Computed values

Formula	Space group	expt.	Functional	Atomic volume [Å^3/atom]
krauskopfite (BaSi₂O₄(OH)₂·2H₂O)	-	volume 10.32 Å³/atom (diffraction)	r2SCAN	10.3
F₄MoO	I4	F4MoO (P21/c): volume 15.25 Å³/atom (diffraction)	r2SCAN+D4	13.7
Ag₄Te₃Tl	P4/mmm	-	r2SCAN	27.1
O₄PbSr₂	I4/mmm	O4PbSr2 (Pbam): volume 15.47 Å³/atom (diffraction)	HSE06	16.1
Br₆NaO₂W₂	Immm	-	r2SCAN+rVV10	23.1
BPTa₂	P6₃/mmc	-	r2SCAN	14.0
BrGa₂I	Amm2	-	r2SCAN+rVV10	31.9
AlHO₂Sr	P4/mmm	-	r2SCAN	10.5
TiPd2	I4/mmm	-	PBEsol	14.9
S₁₅Sb₂Zn₁₂	Cm	-	r2SCAN+rVV10	21.0
K2NiF4-type Ba₂O₄Zr	-	volume 17.16 Å³/atom (diffraction)	r2SCAN	16.9
Hg₂LiRbSb₂	P3̄m1	-	r2SCAN	30.4
HfTc2Sb	Fm-3m	-	r2SCAN	16.8
BNa₃O₃	Imm2	BNa3O3 (P21/c): volume 12.18 Å³/atom (diffraction)	r2SCAN	12.3
KMgBi	P4/nmm	-	HSE06	31.6
C₂O₂Tl	C2/m	-	r2SCAN+rVV10	15.2
NaO₆RbTa₂	R3m	-	LDA	12.4
Na₂O₄W	C2/c	Na2O4W (Fd-3m): volume 13.59 Å³/atom (298 K, diffraction)	PBE0	12.8
HfMgO₃	R3c	-	LDA	11.0
BaO₄PtSn	Pnma	-	r2SCAN	16.6
SrYB4	P6/mmm	-	r2SCAN	13.1
monoclinic O₆SbScSr₂	-	-	r2SCAN	13.0
AsNaZn	Pca2₁	-	r2SCAN	22.7
P₂RbRh₂	I4/mmm	-	r2SCAN	21.1
Li7Ba2Pd	R3m	-	PBEsol	26.5
SrBi2S4	Pnma	-	r2SCAN+rVV10	25.7
NaS₄SnTa₂	P3m1	-	r2SCAN	19.4
CMoN₂Th	Cc	-	r2SCAN	13.5
FeLa₂N₄Y	Pmmm	-	r2SCAN	15.0
InLiO₂	R3̄m	-	HSE06	10.9
BaMg2BiSb	Cmcm	-	r2SCAN	31.8
Na2Ge3P3	C2/m	-	r2SCAN	22.6